Calculated properties

three-coordinate oxygen vacancy neighboring lanthanum in the polar HfO₂ polymorph at a relative chemical potential Δμ(O) of −2 eV
functional: VASP (PBEsol, Makov-Payne)
trap depth Et for the first electron: 1.45 eV
first-electron lattice relaxation energy E_rel: 0.964 eV
optical ionisation energy of the first captured electron: 2.42 eV
U value of the defect: 0.544 eV
binding energy: 1.63 eV

tetragonal neodymium oxytelluride (Nd₂O₂Te) (#139)
functional: r2SCAN
volume: 21.3 Å³/atom
experimental value: volume = 20.75 Å³/atom (diffraction)

trigonal LaGeI (#164)
functional: r²SCAN+rVV10
volume: 32.4 Å³/atom

tetragonal Y₂SbTe (#123)
functional: r2SCAN
volume: 29.5 Å³/atom

cubic Sr₂TiSiO₆ (#225), ion: H, by: interstitial, directions: 3
functional: r²SCAN (on a learned potential's structures, which DFT didn't relax again where its forces were small, with any size correction from that potential's own relaxations)
activation barrier for interstitial hydrogen migration in three dimensions: 0.41 eV

rhombohedral ZnHfF₆ (#148)
functional: r²SCAN+rVV10
volumetric mass density: 5.59 g cm⁻³
signed distance to the hull of all other phases (positive above): 29 meV atom⁻¹
cohesive energy per atom: 5.24 eV/atom

hexagonal lanthanum sesquioxide
functional: r2SCAN
average surface energy of the equilibrium crystal shape: 0.79 J/m2
Wulff shape flatness: 1.07
Wulff shape elongation: 1
Wulff crystal sphericity: 0.87
energy of formation for a particle 5 nanometres in size: -3.571 eV/atom

Na-doped SnS (10^18.68 cm⁻³) grown at 340 °C with an anion share of 1
functional: our DFT code (r²SCAN)
log₁₀ of the valence-band hole concentration in cm⁻³: 19.60
supersaturation (μ − μ_sat): -0.298 eV

orthorhombic TbMgNi (#63)
functional: r2SCAN
remark: 4f levels left out
calculated band gap: 0.00 eV

alpha-thorium disilicide
functional: r2SCAN
volume: 20.5 Å³/atom
experimental value: volume = 20.35 Å³/atom (diffraction)

aragonite-type lead(II) carbonate
functional: r2SCAN
calculated lowest direct bandgap: 3.90 eV
experimental value: band gap = 4.4 eV

monoclinic TlPb₂Cl₇(100) slab (#12)
functional: r²SCAN+rVV10
γ_surf: 0.20 J/m2

orthorhombic BaZnBr₄ (#52)
functional: r²SCAN+rVV10
volume: 32.4 Å³/atom

LaPd2Si (Pnma), (110) surface
functional: r2SCAN
workfunction: 3.30 eV

orthorhombic LaNiSi₂(100) slab (#63), NSP calculation
functional: r2SCAN
γ_surf: 1.47 J/m2

cubic Ca₇Ag₄Si₄ (#215)
functional: r2SCAN
volume: 24.3 Å³/atom

orthorhombic LuAuO₄ (#65)
functional: r²SCAN+rVV10
volume: 12.6 Å³/atom

monoclinic Al₂BAs₂O₈(AsO₄) (#5), neutral oxygen vacancy
functional: r2SCAN
total magnetic moment difference (cell with one vacancy minus perfect cell): 0.00 μ_B

cubic LaIn₃(211) slab (#221)
functional: r²SCAN+rVV10
γ_surf: 0.85 J/m2

orthorhombic Hf₂Ga₃Bi (#63)
functional: r2SCAN
bulk modulus B: 102 GPa

trigonal GaAlS₃ (#164)
functional: r²SCAN+D4
volumetric mass density: 3.16 g cm⁻³
signed distance to the hull of all other phases (positive above): 95 meV atom⁻¹

cation-first GaIn₃P₂Sb₂/InAs interface with InAs under +0.8% strain
functional: VASP (LAK)
remark: positive if it keeps its carrier in the second material
valence band edge offset: -0.442 eV
conduction band offset (CBO): 0.207 eV

hexagonal tungsten(IV) oxide (WO₂) (#194)
functional: r2SCAN
net magnetization: 0.00 μ_B/atom

EuBe2As2 (P-3m1)
functional: r²SCAN+rVV10
largest local moment: 6.79 μ_B
magnetisation μ0M: 0.90 T
magnitude of the spin polarization at the Fermi level: 100 %
energetic preference for ferromagnetism over the lowest-lying alternative ordering: 7 meV per magnetic atom